Q: What does HISS give for Au4Y4SiGe3 [No. 8] (ε_biax = -2.4% in the (010) plane)?
A: The calculated bandgap energy is 0.0 eV.

Q: What does MACE-MPA-0 (machine-learned potential) give for Cu5Pd4 [No. 139]?
A: The G_VRH is 48.25 GPa, the isotropic Young's modulus in the Voigt–Reuss–Hill (VRH) scheme is 130.3 GPa, the stiffness matrix element C11 is 216.7 GPa, the stiffness matrix element C12 is 86.15 GPa, the stiffness matrix element C13 is 132.3 GPa and the stiffness matrix element C33 is 167.5 GPa.

Q: What does PET-OMat-S (machine-learned potential) give for chalcopyrite cadmium tin phosphide [No. 122] (ε_biax = -2% in the (100) plane)?
A: The elastic strain energy is 5.217 meV per atom and the average in-plane stress (tensile positive) is -1.655 GPa.

Q: What does HSE give for Al2Ga2B3As7 [No. 160] (ε_biax = +3% in the (0001) plane)?
A: The calculated minimum direct energy gap is 0.765 eV, the elastic strain energy is 19.77 meV per atom and the average in-plane stress (tensile positive) is 5.415 GPa.

Q: What does PET-OMAD-S (machine-learned potential) give for TiZrTa2Si4 [No. 6]?
A: The K_0 is 165 GPa.

Q: What does PBEsol+DMFT give for Ni5PdTe6Se2 [No. 160] (ε_biax = -1% in the (0001) plane)?
A: The largest long-lived d-shell local moment in the paramagnetic state is 0.124 μB, the largest instantaneous d-shell magnetic moment is 1.038 μB and the effective mass enhancement is 1.238.

Q: What does r²SCAN give for Sn4Rh4La3 [No. 71]?
A: The E_form is -0.8 eV atom⁻¹.

Task: estimate the M06-SX result for Li3LaAs2 [P-3m1].
Answer: calculated minimum direct energy gap 1.510 eV and optical transition energy (median) 4.014 eV

Task: estimate the rVV10 result for CIN [No. 59] (at 1.5 GPa).
Answer: reciprocal of the direction-averaged inverse hole effective mass 0.847 m_0

Task: estimate the HSE result for Ag2HgBr2I2 [P1].
Answer: E_form -0.5 eV atom⁻¹

Q: What does r²SCAN give for an ultrathin sheet of AlSe (aluminum monoselenide) (biaxial in-plane strain ε = +2%)?
A: The elastic strain energy is 7.359 meV per atom and the average in-plane stress (tensile positive) is 1.888 N/m.

Q: What does PET-MAD-S 1.6 (machine-learned potential) give for Fr2KScCl6 [Fm-3m] (remark: without LO-TO splitting)?
A: The highest phonon wavenumber at q = 0 (without LO–TO splitting) is 293 1/cm.

Q: What does vdW-DF3-opt2 give for In8Co [No. 189]?
A: The atomic volume is 23 Å^3/atom.

Task: estimate the WC result for AlGa [Cmcm] (remark: doubtful).
Answer: electronic density of states near the Fermi level (within about 0.2 eV) 0.541 states/eV per atom and mean Fermi velocity ⟨v_F⟩ 10.49 10⁵ m/s

Q: What does LDA give for BiAg2AsSe4 [No. 74] (at 3 GPa)?
A: The calculated bandgap energy is 0.0 eV.

Q: What does r2SCAN+D3(BJ) give for C4Cl4S3 [No. 2] (ε_biax = -1.5% in the (001) plane)?
A: The elastic strain energy is 0.771 meV per atom and the average in-plane stress (tensile positive) is -0.409 GPa.

Q: What does rVV10 give for CTe2 [P42/mnm]?
A: The average electron effective mass is 0.57 m_0.

Q: What does GGA-PBEsol give for Al4In3LiCa2 [No. 115] (remark: doubtful)?
A: The electronic density of states near the Fermi level (within about 0.2 eV) is 0.231 states/eV per atom.

Task: estimate the MACE-MPA-0 (machine-learned potential) result for Cd3HgSTe3 [No. 160].
Answer: K_0 36 GPa

In the lab, unstrained Pt3Co (Pm-3m) shows a volume of 14.06 Å³/atom (diffraction).
Q: What does MEAM (force field) give for Pt3Co [No. 221] (+0.5% strain applied along the [001] axis)?
A: The atomic volume is 14 Å^3/atom.

In experiments on SiO2 (P42/mnm), the optical gap is 8.75 eV (single crystal, 290 K, optical absorption threshold).
Task: estimate the HSE06@PBE result for SiO2 (silica) [No. 141].
Answer: calculated minimum direct energy gap 8.936 eV

Task: estimate the MN15-L result for Al6PtCu3Ru2 [No. 123].
Answer: electronic density of states near the Fermi level (within about 0.4 eV) 0.257 states/eV per atom

As measured, CO2 (solid, Pa-3) at ambient pressure has a density of 1.56 g/cm³ (solid).
Q: What does HSE06+D3 give for CO2 (carbon dioxide) [No. 167] (at 3 GPa)?
A: The a is 9.383 Å, the c is 11.58 Å, the mass per unit volume is 1.986 g/cm3, the mean nearest-neighbour (NN) spacing is 1.160 Å, the shortest O–X distance (X in the first shell) is 1.160 Å and the distance from O to its farthest first-shell neighbor is 1.160 Å.

Task: estimate the optPBE-vdW result for HfBaSe3 [No. 194] (at the lattice parameters of BaTiSe3).
Answer: calculated bandgap energy 0.0 eV

Q: What does r²SCAN give for Mn2CrGeS6 [R3]?
A: The electronic density of states near the Fermi level (within about 0.2 eV) is 0.229 states/eV per atom, the spin polarization P close to the Fermi level is 30.71 % and the largest local spin magnetic moment μ_spin is 3.642 μB.

Task: estimate the GGA-PBEsol result for AlMnNb [No. 194] (FM ordering).
Answer: atomic volume 15 Å^3/atom

Q: What does r²SCAN give for AlHf7C2N2 [No. 25] (ε_biax = -1.5% in the (001) plane)?
A: The a is 3.217 Å, the cell parameter along the b axis is 7.471 Å, the c is 7.454 Å, the mass per unit volume is 12.31 g/cm3, the mean nearest-neighbour (NN) spacing is 2.176 Å and the shortest Al–X distance (X in the first shell) is 2.060 Å.

Q: What does r²SCAN give for PdMoTe4 [No. 14]?
A: The K_0 is 87 GPa.

As measured, unstrained TiSnO3 (R-3) has a band gap of 1.82 eV (powder, diffuse reflectance).
Q: What does HSE give for TiSnO3 [No. 38] (at the lattice parameters of GeTiO3)?
A: The calculated bandgap energy is 2.1 eV.

Q: What does HSE give for Al3Ga3N4As2 [No. 156]?
A: The electronic density of states near the Fermi level (within about 0.4 eV) is 0.081 states/eV per atom.

Q: What does GGA-PBEsol give for ordered LaAs0.8Sb0.2 [No. 139]?
A: The electronic density of states near the Fermi level (within about 0.2 eV) is 0.104 states/eV per atom.

Task: estimate the vdW-DF-cx result for Ag3Au8 [No. 12].
Answer: atomic volume 17 Å^3/atom